{"compound": "rhombohedral Ga₅P₃As₂", "space_group": "R3m, rhombohedral", "system": "(0001) plane strained biaxially by +2.4%", "method": "DFT (PBE)", "mean electron mass [electron masses]": 0.05}
{"compound": "stannite-type Cu₂ZnSnSe₄", "system": "pressurized to 4 GPa", "method": "PET-OMat-S (machine-learned potential)", "volume [Å³ per atom]": 22.4, "experiment": "Cu2ZnSnSe4 (I-42m) at ambient pressure: volume = 22.93 Å³/atom (diffraction)"}
{"compound": "La8N4Te3Se3", "space_group": "Pm", "method": "MACE-MPA-0 (machine-learned potential)", "remark": "without LO-TO splitting", "top optical phonon [cm⁻¹]": 443}
{"compound": "tetragonal NaLiAsPN₄", "space_group": "I-4, tetragonal", "system": "+0.75% uniaxial deformation along [001]", "method": "HSE06@PBE", "computed smallest direct gap [eV]": 5.938}
{"compound": "Al3As2Sb", "space_group": "Imm2", "system": "+1.12% shear strain between [100] and [001]", "method": "DFT (PBE)", "computed smallest direct gap [eV]": 1.147}
{"compound": "cubic LuPtCu₄", "space_group": "F-43m, cubic", "method": "r2SCAN meta-GGA", "density of states within about 0.2 eV of the Fermi level [states/eV per atom]": 0.586}
{"compound": "rhombohedral YFeO₃", "space_group": "R-3c, rhombohedral", "method": "DFT (PBE)", "density of states within about 0.2 eV of the Fermi level [states/eV per atom]": 0.720, "spin polarisation near the Fermi level [%]": -55.62, "largest spin moment on one atom [μB]": 1.783}
{"compound": "LiBeBi", "space_group": "P63/mmc", "method": "PBEsol+D3", "mean electron mass [electron masses]": 0.28}
{"compound": "orthorhombic TaSbO₅", "space_group": "Amm2, orthorhombic", "system": "-0.8% uniaxial deformation along [010]", "method": "DFT (PBEsol)", "hole mass (harmonic mean over directions) [m_e]": 1.971, "energy relative to the unstrained cell [meV/atom]": 0.779, "uniaxial stress, positive in tension [GPa]": -2.028}
{"compound": "4H-SnS₂", "method": "optB88-vdW", "volume [Å³ per atom]": 23.5}
{"compound": "orthorhombic SnGeO₄", "space_group": "Cmmm, orthorhombic", "system": "pressurized to 5 GPa", "method": "DFT (PBEsol)", "computed band gap [eV]": 1.22}
{"compound": "CuBiO2", "space_group": "P4mm", "method": "PBE+D3(BJ)", "volume [Å³ per atom]": 14.2}
{"compound": "tetragonal NaCuSnN₂", "space_group": "P-4m2, tetragonal", "method": "PET-MAD-S 1.6 (machine-learned potential)", "volume [Å³ per atom]": 15.4}
{"compound": "bcc Ru", "system": "pressurized to 4 GPa", "method": "MACE-MPA-0 (machine-learned potential)", "volume [Å³ per atom]": 14.2, "experiment": "Ru (P63/mmc) at ambient pressure: volume = 13.55 Å³/atom (diffraction)"}
{"compound": "IrPtCu9Al", "space_group": "Imm2", "method": "DFT-LDA", "energy of formation [eV per atom]": -0.07}
{"compound": "orthorhombic Ti₂Mo₂CN", "space_group": "Imm2, orthorhombic", "system": "ε_biax = +1.6% in the (100) plane, all other strains zero", "method": "DFT (PBEsol)", "density of states within about 0.2 eV of the Fermi level [states/eV per atom]": 0.758, "energy relative to the unstrained cell [meV/atom]": 10.55, "mean in-plane stress, positive in tension [GPa]": 8.392}
{"compound": "ZrTaC2", "space_group": "Pmm2", "method": "MACE-MPA-0 (machine-learned potential)", "volume [Å³ per atom]": 12.5}
{"compound": "beta-PbO₂", "space_group": "P4₂/mnm, tetragonal", "method": "DFT-LDA", "computed band gap [eV]": 0.00, "experiment": "optical gap = 1.7 eV (β)"}
{"compound": "InP", "system": "(001) plane strained biaxially by -1.5%", "method": "GFN1-xTB (tight binding)", "remark": "without LO-TO splitting", "top optical phonon [cm⁻¹]": 341, "experiment": "unstrained InP (zinc blende, F-43m): highest zone-centre phonon = 302 cm⁻¹ (confocal micro-Raman)"}
{"compound": "GeSi2N4", "space_group": "Pm", "system": "-3% biaxial strain in the (100) plane, other dimensions held", "method": "HSE06@PBE", "computed smallest direct gap [eV]": 5.867}
{"compound": "monoclinic MgZnO₂", "space_group": "C2/m, monoclinic", "system": "+1% uniaxial deformation along [010]", "method": "rigid-ion Morse (force field)", "energy relative to the unstrained cell [meV/atom]": 0.762, "uniaxial stress, positive in tension [GPa]": 2.620}
{"compound": "rhombohedral SnGe₄", "space_group": "R3m, rhombohedral", "system": "ε_biax = +2.4% in the (010) plane, all other strains zero", "method": "DFT (PBE)", "mean distance to the nearest neighbour [Å]": 2.573, "shortest distance from Ge to its first shell of neighbours [Å]": 2.534, "longest distance from Ge to its first shell of neighbours [Å]": 2.743}
{"compound": "matlockite-type SrFCl", "system": "(001) plane strained biaxially by -2.4%", "method": "DFT (PBEsol)", "remark": "without LO-TO splitting", "top optical phonon [cm⁻¹]": 321}
{"compound": "monoclinic Ta₂Nb₄AsP₅", "space_group": "Cm, monoclinic", "method": "PET-MAD-S 1.6 (machine-learned potential)", "remark": "without LO-TO splitting", "top optical phonon [cm⁻¹]": 389}